First-principles data

Q: What does DFT-PBE give for tetragonal tellurium(IV) oxide [P4_32_12, #96] ((001)-plane biaxial strain: +1.6%, cell clamped out of plane)?
A: The static ε_r is 24.3.
When unstrained TeO2 (P41212) is measured, the static permittivity is 23.4 (single crystal, 298 K).

Task: estimate the DFT-PBEsol result for trigonal CaCdZnO3 [P3m1, #156] (-3% biaxial strain parallel to (0001)).
Answer: a 3.407 Å, c lattice constant 17.40 Å, ρ 5.046 g/cm^3, average nearest-neighbor distance ⟨d_NN⟩ 2.065 Å, smallest first-neighbour distance of calcium 2.144 Å and largest Ca–ligand distance in the first coordination shell 2.245 Å

Q: What does DFT-PBEsol give for ZrTi3O8 [C222] (-3% uniaxial strain along [001])?
A: The volume per atom is 12.0 Å^3/atom.

Q: What does PET-OMAD-S (machine-learned potential) give for hexagonal Re3N [P-6m2, #187] (+3% biaxial strain parallel to (11-20))?
A: The E(ε) − E(0) is 47.18 meV atom⁻¹ and the mean in-plane stress σ_∥ (positive = tensile) is 20.07 GPa.

Q: What does PBEsol+D3 give for wurtzite AlN [P63mc] (+1.6% uniaxial strain along [0001], other dimensions held)?
A: The hole effective mass m_h* harmonically averaged over directions is 0.669 m_e, the E(ε) − E(0) is 3.055 meV atom⁻¹ and the applied uniaxial stress (σ > 0 for tension) is 5.840 GPa.

Task: estimate the DFT-PBE result for 2H-gallium(III) antimonide.
Answer: polycrystalline shear modulus in the Voigt-Reuss-Hill approximation 27.96 GPa, polycrystalline Young's modulus (Hill) 69.46 GPa, C11 85.15 GPa, C12 28.23 GPa, C13 19.40 GPa and C33 99.49 GPa
Measurements on GaSb (phase not stated) find a shear modulus of 34.2 GPa (isotropic average). Measurements on GaSb (zincblende, F-43m) find a Young's modulus of 88 GPa (isotropic polycrystal average).

Task: estimate the WC result for orthorhombic CoZrSi2 [Pmn2_1, #31].
Answer: DOS near E_F (about ±0.2 eV) 0.453 states/eV per atom

Task: estimate the DFT-r2SCAN result for L12 LiAu3.
Answer: volume per atom 16.3 Å^3/atom
Experiment gives it a volume of 15.68 Å³/atom (diffraction).

Task: estimate the PET-MAD-S 1.6 (machine-learned potential) result for trigonal SnPb3Ge4 [P3m1, #156].
Answer: C44 17.06 GPa

Task: estimate the DFT-PBEsol result for LaPd2 [P6/mmm] (-2% biaxial strain in the (0001) plane).
Answer: a 4.394 Å, c lattice constant 3.851 Å, ρ 9.071 g/cm^3, average nearest-neighbor distance ⟨d_NN⟩ 2.753 Å, smallest first-neighbour distance of lanthanum 3.185 Å and largest La–ligand distance in the first coordination shell 3.185 Å

Q: What does DFT-PBEsol give for Heusler LaAg2In (+3% biaxial strain parallel to (110))?
A: The volume per atom is 23.0 Å^3/atom.
In the lab, unstrained LaAg2In (Fm-3m) shows a volume of 22.90 Å³/atom (diffraction).

Q: What does EAM (force field) give for rhombohedral FeCoNi2 [R-3m, #166]?
A: The polycrystalline shear modulus in the Voigt-Reuss-Hill approximation is 62.32 GPa, the polycrystalline Young's modulus (Hill) is 165.4 GPa, the C11 is 283.1 GPa, the C12 is 114.9 GPa, the C13 is 83.05 GPa and the C33 is 304.6 GPa.

Q: What does DFT-HSE06 give for SnSiO4 [Cmmm] (-1.5% biaxial strain in the (001) plane, other dimensions held)?
A: The theoretical lowest direct bandgap is 4.449 eV.

Task: estimate the DFT-PBEsol result for tetragonal Ru4GeP [P4mm, #99].
Answer: formation energy per atom -0.12 eV/atom

Task: estimate the MACE-MPA-0 (machine-learned potential) result for Sn2RuTaO6 [Fm-3m].
Answer: volume per atom 13.2 Å^3/atom

Task: estimate the SevenNet-0 (machine-learned potential) result for orthorhombic Mn3SeTe2 [Imm2, #44].
Answer: formation energy per atom -0.18 eV/atom